First-principles data

formula  space group  functional  total magnetic moment per atom [μB/atom]  measured
inverse Heusler CoFe₂Si  F4̄3m, no. 216  r2SCANh  1.47  saturation moment per atom 1.22 μB (polycrystal, 5 K, SQUID magnetometry at 5 T)